Calculated properties

TiSi [Cmmm], (010)-oriented surface, 18.8 Å thin film / DFT-PBE / work function φ: 3.6 eV
AgW$_{3}$ [Cmmm], (010)-oriented surface, 8.8 Å thin film / DFT-PBE / density of electronic states g(E) within roughly 0.2 eV on either side of the Fermi level: 0.839 states/eV per atom
CaI$_{2}$ [Pnnm], (001)-oriented surface, 4.5 Å thin film / DFT (LDA) / E$_{vac}$ − E$_{CBM}$: 3.0 eV
ScBN2 [C2/m], (110) surface, 7.8 Å film / DFT-PBE / surface energy σ: 0.1 J m⁻²
Cu$_{3}$InO$_{2}$ [P2], (100)-oriented surface, 13.7 Å thin film / DFT-PBE / surface energy σ: 0.4 J m⁻²
InN, (11$\bar{2}$0)-oriented surface, 7.1 Å thin film / DFT-PBE / valence band maximum below the vacuum level: 5.3 eV
ordered Cd$_{0.5}$Zn$_{0.5}$Cl$_{2}$ [C2/m] / PET-OMat-S+D3(BJ) (machine-learned potential) / lowest ω$_{opt}$(Γ) (< 0 if imaginary): 55.31 cm^-1
Ga$_{5}$InN$_{6}$ [Cm], neutral vacant N site (site 1 of 6), 36-atom supercell / PBEsol+D3(BJ) (remark: doubtful) / total spin moment m$_{s}$ of the cell: 0.333 μB / highest spin moment of any atom: 0.067 μB
FeSi-type RuSi, Ge substituting for Si, 1 out of 16 / HSE06@PBE / calculated maximum gap around the Fermi energy: 0.479 eV / calculated energy gap between occupied and unoccupied states: 0.479 eV; vs experiment: undoped RuSi (P213): band gap = 0.31 eV (activated resistivity)
herzenbergite (SnS), (110)-oriented surface, 9.5 Å thin film / DFT (LDA) / calculated minimum direct energy gap: 0.933 eV; vs experiment: bulk SnS (orthorhombic alpha, Pnma): smallest direct gap = 1.5 eV
ZnSnSi$_{2}$O$_{6}$ [C2/c], (001)-oriented surface, 5.1 Å thin film / PBE0@PBE / E$_{vac}$ − E$_{CBM}$: 2.0 eV
2H-SnS$_{2}$, ultrathin sheet, 5-layer-thick film / PBE+D3(BJ) / electron effective mass m*: 0.38 m₀